First-principles data

Sc2GaAlO6 (space group Cm)
functional: r2SCAN
theoretical band-gap energy: 4.62 eV

1T-SnSSe, under biaxial strain of -0.8% in the (0001) plane
functional: PBEsol
theoretical band-gap energy: 0.69 eV
experiment: SnSSe (alloy, P-3m1): band gap 1.59 eV (nanostructure, diffuse reflectance)

Ga3PAsBi (space group Imm2), constrained to the In3PAsBi lattice
functional: LDA
theoretical band-gap energy: 0.00 eV

WSSe (space group R3m)
functional: PBE
theoretical band-gap energy: 0.83 eV
experiment: WSSe (R3m): optical gap 1.84 eV (film, 1 layer, photoluminescence band centre)

polar orthorhombic ZrO2, uniaxially strained by -1.5% along [010]
functional: LDA
theoretical band-gap energy: 3.70 eV
experiment: unstrained ZrO2 (phase not stated): band gap 5.8 eV

In2GaAs2Sb (space group Cm), under biaxial strain of +1.6% in the (100) plane
functional: PBE+D3(BJ)
theoretical band-gap energy: 0.00 eV

InScAl2N4 (space group P3m1), (10-10) in-plane biaxial strain of +2%, no out-of-plane cell relaxation
functional: HSE06
theoretical band-gap energy: 2.47 eV

HfSn3O8 (space group P-4m2), constrained to the HfZr3O8 lattice
functional: AM05
theoretical band-gap energy: 1.48 eV

Ba5Cl2Br8 (space group P4/n)
functional: PBE
theoretical band-gap energy: 4.38 eV

SrHgPBr (space group Pmm2), -2% uniaxial strain along [010]
functional: HSE06@PBE
theoretical band-gap energy: 0.89 eV

Ni4TiSiO8 (space group F-43m)
functional: HSE06
theoretical band-gap energy: 4.20 eV

Y2Bi2Se3Te3 (space group Cm)
functional: PBE0@PBE
theoretical band-gap energy: 2.05 eV